Benchmark for tennantite (Cu12As4S13)

Volume: measured: 18.24 Å³/atom (diffraction) | calculated: DFT (PBEsol) 17.5 Å³/atom; DFT (r2SCAN) 18.02 Å³/atom; r2SCAN+rVV10 17.73 Å³/atom; PET-OMAD-S (machine-learned potential) 17.49 Å³/atom
Formation energy: measured: -674 kJ/mol, or -0.241 eV per atom (formation enthalpy, at 298 K, by electromotive force measurements) | calculated: r2SCAN+rVV10 -0.286 eV/atom; DFT (r2SCAN) -0.287 eV/atom
Density: measured: 4.642 g/cm³ (tetrahedrite, 298 K, X-ray diffraction); 4.641 g/cm³ (tennantite, 299 K, X-ray cell volume) | calculated: DFT (PBEsol) 4.841 g/cm³; DFT (r2SCAN) 4.7 g/cm³; r2SCAN+rVV10 4.78 g/cm³
Lattice constant a: measured: 10.19 Å (tetrahedrite, 298 K, X-ray diffraction); 10.21 Å (tennantite) | calculated: DFT (PBEsol) 10.05 Å